Simulation summary

Cu (R-3m, #166) by MEAM (force field) => atomic volume 11.8 Å^3/atom; vs lab value: Cu (Fm-3m): volume 11.81 Å³/atom (diffraction)
Fe2CoGe (iron cobalt germanide) (P4/mmm, #123) by PET-OMat-S (machine-learned potential) => atomic volume 11.9 Å^3/atom
ordered AgBr0.5I1.25Cl0.25 (Cm, #8) by rVV10 => atomic volume 31.9 Å^3/atom
NaIBr2 (P63/mmc, #194) by HSE06 => atomic volume 38.6 Å^3/atom
Mg3RhCd2 intermetallic (P4/mmm, #123) by PET-OMAD-S (machine-learned potential) => atomic volume 18.2 Å^3/atom
ordered In0.8Ga0.2P0.4Sb0.6 (R3m, #160), +1% (0001) biaxial strain by GGA-PBEsol => atomic volume 30.0 Å^3/atom
HfRh2Pt intermetallic (P4/mmm, #123) by HSE06 => atomic volume 15.2 Å^3/atom
ordered InSbS1.5Se1.5 (R3m, #160), -1% (0001) biaxial strain by PET-OMat-S+D3(BJ) (machine-learned potential) => atomic volume 24.0 Å^3/atom
BaZn3In (I4mm) by HSE06 => atomic volume 24.7 Å^3/atom
CaCuAgIn intermetallic (F-43m, #216) by HSE06 => atomic volume 20.6 Å^3/atom
NaICl2 (C2/c) by r2SCAN+D4 => atomic volume 29.8 Å^3/atom
PbO2 (lead oxide) (Pnnm, #58), under 1.5 GPa by HISS => atomic volume 13.3 Å^3/atom; vs lab value: PbO2 (P42/mnm) at ambient pressure: volume 13.88 Å³/atom (diffraction)